Calculated properties

With HSE06, we obtain for NaLi3TiSe4 (P-43m) a calculated VBM–CBM gap of 3.2 eV.
Calculations on GeCSi6 (Cm) with revTPSS (remark: doubtful: it includes the strain energy of another functional's geometry) yield a mixing energy relative to GeSi3 and CSi3 in the C2/m structure of -134.3 meV/atom.
With PBEsol, we obtain for a neutral vacant Se site (VSe) (site 2 of 2) in WSeS (P-6m2) (36 atoms per supercell) a calculated widest band gap in the vicinity of the Fermi level of 0.284 eV and a calculated occupied-unoccupied gap of 0.284 eV. In the lab, WSeS (P3m1) shows an optical gap of 1.89 eV (film, 1 layer, 4 K, reflectance contrast and photoluminescence).
Calculations on the (100) surface of RuNiAl3 (I4mm) (thickness t = 9.2 Å) with PBEsol yield a calculated VBM–CBM gap of 0.0 eV.